First-principles data

crystal; space group; method; result; expt.
ZnHfMoO6; #30; r²SCAN; volume 11.4 Å³/atom; -
GdZrO4; #14; r²SCAN; calculated least direct gap 0.80 eV; -
MgCdGe; F-43m; r²SCAN+rVV10; formation energy -0.14 eV/atom; -
CuFeO2 (cuprous ferrite); #2; r²SCAN+U; volume 13.1 Å³/atom; CuFeO2 (R-3m): volume = 11.41 Å³/atom (diffraction)
Li2AgBi(010) slab; #62; r²SCAN+D4; surface energy 0.58 J/m2; -
BaIn2BiSb(0001) slab; #164; r²SCAN+rVV10; surface energy 0.68 J/m2; -
BeB2O4; #2; r²SCAN; formation energy -2.68 eV/atom; -
TaV3Al12; #136; r²SCAN; volume 14.8 Å³/atom; -